First-principles data

According to DFT-PBEsol, monoclinic K2TeBr4I2 in C2/m has a volume of 36.1 Å³/atom.

At the TM level, Ru3PtAl4 in R-3m shows a volume of 13.3 Å³/atom.

At the MACE-MPA-0 (machine-learned potential) level, tetragonal Zr2Co2Sn in P4/mbm (uniaxially strained by +1.5% along [001]) shows a volume of 16.9 Å³/atom.

At the PET-OMat-S (machine-learned potential) level, rhombohedral NbW2Mo3Co7 in R3m shows a volume of 12.9 Å³/atom.

At the DFT-r2SCAN level, tetragonal GdPt3Ge in P4mm shows a volume of 18.8 Å³/atom.

At the MACE-MPA-0 (machine-learned potential) level, monoclinic Bi2S3O10 in C2/c shows a volume of 14.9 Å³/atom.

At the DFT-PBEsol level, monoclinic Cu3BiSe4 in C2/m shows a volume of 19.8 Å³/atom.

According to PBEsol+D3(BJ), triclinic C4H12I4N2 in P-1 has a volume of 13.4 Å³/atom. Experimentally, it has a volume of 14.74 Å³/atom (295 K, diffraction).

At the DFT-PBEsol level, monoclinic Ag9Cu in C2/m (at 8 gigapascals) shows a volume of 15.3 Å³/atom.

According to SevenNet-l3i5+D3(BJ) (machine-learned potential), monoclinic Zn2SnGeP4 in C2 (I-4 configuration) has a volume of 21.0 Å³/atom.

According to r2SCAN+rVV10, triclinic C10H4O2Se4 in P-1 has a volume of 13.8 Å³/atom.

At the MACE-MPA-0+D3(BJ) (machine-learned potential) level, trigonal Mg5HgS4Te2 in P3m1 shows a volume of 26.4 Å³/atom.

According to r2SCAN+D3(BJ), hexagonal LuHI2 in P6_3/mmc has a volume of 25.5 Å³/atom.

According to PET-OMat-S (machine-learned potential), Ir3Co2 in I4/mmm has a volume of 13.1 Å³/atom.

At the DFT-r2SCAN level, CsPdO6Br in P312 shows a volume of 16.5 Å³/atom.

According to DFT-PBEsol, orthorhombic Co5Ge3 in Cmmm (+1.2% (010) biaxial strain) has a volume of 11.4 Å³/atom.

At the DFT-r2SCAN level, V3Al2C2N3 in R3m shows a volume of 8.7 Å³/atom.

According to DFT-PBEsol, LaY4Ga5 in P4/mmm has a volume of 22.6 Å³/atom.

At the DFT-r2SCAN level, IrWO4 in I41md (+1.6% uniaxial strain along [100]) shows a volume of 11.3 Å³/atom.

According to PET-OMat-S (machine-learned potential), orthorhombic AgCu2Al4 in Cmmm has a volume of 15.6 Å³/atom.

At the N12 level, Ca4GeTeSe4 in I4/m shows a volume of 25.8 Å³/atom.

At the DFT-PBEsol level, rhombohedral Be2Zn3SSe4 in R3m shows a volume of 19.6 Å³/atom.

At the SevenNet-l3i5 (machine-learned potential) level, tetragonal Sr4Zn8SnGeSi6 in I-42m (at 2.5 gigapascals) shows a volume of 19.5 Å³/atom.

According to PET-OMat-S (machine-learned potential), monoclinic Mn5Fe in Cm (-1.6% (100) biaxial strain) has a volume of 10.4 Å³/atom.